Calculations on trigonal Sn$_3$Si$_3$C$_4$Ge$_2$ (P3m1, trigonal) (ε_[1$\bar{1}$00] = +1%, uniaxial) with r2SCAN+rVV10 yield an average DOS within approximately ±0.4 eV of the Fermi level of 0.136 states/eV per atom.
With PBEsol, we obtain for orthorhombic GeTeO$_4$ (Cmmm, orthorhombic) (at a pressure of 20 GPa) an a of 6.582 Å, a cell parameter along the b axis of 6.565 Å, a cell parameter along the c axis of 3.021 Å, a crystallographic density D$_x$ of 6.721 g/cm^3, a nearest-neighbor distance averaged over all atoms of 1.908 Å and a largest Ge–ligand distance in the first coordination shell of 1.920 Å.
Calculations on hexagonal ReSnSe$_4$ (P$\bar{6}$m2, hexagonal) (with the lattice vectors of SnReS$_4$) with rev-vdW-DF2 yield an average DOS within approximately ±0.2 eV of the Fermi level of 0.687 states/eV per atom.
With r2SCAN+D3(BJ), we obtain for alpha-Bi$_2$SeO$_5$ (Aem2, orthorhombic) (-4.5% biaxial strain in (100), no Poisson relaxation) a strain energy of 32.26 meV per atom and a mean in-plane stress σ$_∥$ (positive = tensile) of -7.405 GPa.
With PET-OMat-S (machine-learned potential), we obtain for CuPt-ordered GaInAs$_2$ (+3.6% biaxial strain in (0001), no Poisson relaxation) a strain energy of 25.64 meV per atom and a mean in-plane stress σ$_∥$ (positive = tensile) of 3.898 GPa.
With r2SCAN, we obtain for tetragonal TiZrN$_2$ (P4/mmm, tetragonal) an average DOS within approximately ±0.2 eV of the Fermi level of 0.420 states/eV per atom, an avg. Fermi velocity v$_F$ of 7.235 10⁵ m/s and an energy relative to the C2/m phase of 24.43 meV per atom.
Calculations on trigonal ZnHgS$_2$ (P3m1, trigonal) with Stillinger-Weber (force field) yield a G$_H$ of 28.12 GPa, a modulus of elasticity (Hill average) of 76.13 GPa, a single-crystal elastic constant C11 of 130.4 GPa, a single-crystal elastic constant C12 of 67.40 GPa, a single-crystal elastic constant C13 of 63.99 GPa and a single-crystal elastic constant C33 of 130.2 GPa.
With MACE-MPA-0 (machine-learned potential), we obtain for orthorhombic VRuHf$_2$O$_8$ (Cmm2, orthorhombic) a bulk modulus of 198 GPa.
With RPBE, we obtain for beta-Si$_3$N$_4$ a V/N of 10.7 Å³/atom. In the lab, it shows a volume of 10.40 Å³/atom (295 K, diffraction).
Calculations on fluorite CaF$_2$ (-1% biaxial strain parallel to (001)) with PBEsol (remark: without LO-TO splitting) yield a top zone-centre optical mode of 332 cm⁻¹. When unstrained CaF2 (fluorite, Fm-3m) is measured, the highest zone-centre phonon is 323 cm⁻¹ (single crystal, 300 K, Raman spectroscopy).
Calculations on trigonal TiHfS$_4$ (P$\bar{3}$m1, trigonal) (uniaxially strained by +2.4% along [0001], zero transverse strain) with r2SCAN+rVV10 (remark: without LO-TO splitting) yield a top zone-centre optical mode of 366 cm⁻¹.
Calculations on FePb2 (Pnnm) (on the lattice of FeSb2) with r2SCAN yield a net magnetization of 0.51 μB per atom.